First-principles data

chalcopyrite AlAgSe₂ / r2SCAN+rVV10 / volume: 24.3 Å3/atom [observed: volume 23.83 Å³/atom (diffraction)]
FeMnYCaC₄ [Pmm2] / r²SCAN / volume: 12.7 Å3/atom
InIrO [P21/c] / r²SCAN / volume: 14.4 Å3/atom
RuV2O7 [P21/c] / r2SCAN+rVV10 / net magnetization: 0.00 μ_B/atom
WRuNbTe₆ [P1̄] / r2SCAN+rVV10 / density: 8.03 g/cm3 / decomposition energy ΔEd (compound minus competing phases): 27 meV per atom / cohesive energy (E_coh): 4.43 eV per atom / electronic density of states at the Fermi level N(EF): 0.27 per eV per atom
Pd₃FeGe₄ [Pm] / PBEsol / enthalpy of formation: -0.41 eV per atom
GaSr₃O₂ [Pmmn] / r²SCAN / density: 4.73 g/cm3 / decomposition energy ΔEd (compound minus competing phases): 60 meV per atom / cohesive energy (E_coh): 4.41 eV per atom / electronic density of states at the Fermi level N(EF): 0.15 per eV per atom
Sm2Mn2Co15 [R-3m] / r²SCAN / bulk modulus: 151 GPa
GeAs₂S [P3̄m1] / rev-vdW-DF2 / volume: 22.5 Å3/atom
AlInTeSe [R3m] / optB86b-vdW / enthalpy of formation: -0.43 eV per atom
Nb₃Te [Pm3̄n], (1 1 0) face / r²SCAN / electron work function: 3.91 eV
RuLa [P6₃/mmc] / r²SCAN / density: 7.82 g/cm3 / cohesive energy (E_coh): 5.36 eV per atom / electronic density of states at the Fermi level N(EF): 0.465 per eV per atom
ZnMnCrTe3 [Pm] / r2SCAN+rVV10 (remark: the magnetic order is undecided) / maximum local magnetic moment: 4.47 Bohr magnetons / saturation magnetization: 0.68 T / absolute spin polarisation at the Fermi level: 69 % / lowest energy among non-FM spin configurations, referenced to FM: 2 meV per magnetic atom
Y₅AsP₃ [Cm] / r²SCAN / enthalpy of formation: -1.63 eV per atom
delafossite-type NbCuN₂, (011̄2) face / r²SCAN / surface formation energy: 0.66 J m⁻²
BeMgH₄ [Cmcm] / r²SCAN / density: 1.16 g/cm3 / decomposition energy ΔEd (compound minus competing phases): 13 meV per atom / cohesive energy (E_coh): 2.64 eV per atom
Sn₅GaSr [Cmc2₁] / PET-MAD, harmonic, on a structure that the potential relaxed and DFT didn't / lowest zone-center optical phonon frequency (MLIP, imaginary shown as negative): 28 cm-1 / highest zone-centre mode wavenumber from an ML force field neglecting LO/TO splitting: 214 cm-1 / lowest phonon frequency at cell-doubling wavevectors from a machine-learning potential (negative if imaginary): 18 cm-1 / imaginary soft-mode frequency from an ML potential (most negative value, 0 if none): 0 cm-1 / upper limit of the phonon spectrum predicted by an ML potential: 214 cm-1 / average vibrational frequency calculated with a machine-learned force field: 111 cm-1
LaNdCo2 [R3m] / r²SCAN / volume: 25.6 Å3/atom
MnS₂ [Fd3̄m], double counting: fixed, bands: r2scan, kelvin: 600 / r2SCAN+DMFT at 600 K with a fixed double counting, paramagnetic / PM-state E_gap (DMFT): 0.0 eV / instantaneous on-site magnetic moment m_inst (DMFT): 3.11 Bohr magnetons [observed: MnS2 (Pa-3): band gap 2.0 eV (approximate value quoted from Zhou et al.)]
InMg₂AgTe₄ [I4̄] / HSE06 / computed electronic band gap: 1.90 eV
Ti₂PtTe₄ [P2₁/m] / r2SCAN+rVV10 / density: 7.60 g/cm3 / decomposition energy ΔEd (compound minus competing phases): 90 meV per atom / cohesive energy (E_coh): 4.42 eV per atom / electronic density of states at the Fermi level N(EF): 0.49 per eV per atom
Rh(NO2)3 [R3] / HSE06 / computed minimum direct band gap: 3.83 eV
FeNa₃As₂ [Ibam] / r²SCAN / shear modulus of elasticity: 17 GPa / Young's modulus E: 43 GPa
Pb2OI2 [C2/m] / r²SCAN / r2SCAN high-frequency relative permittivity: 5.98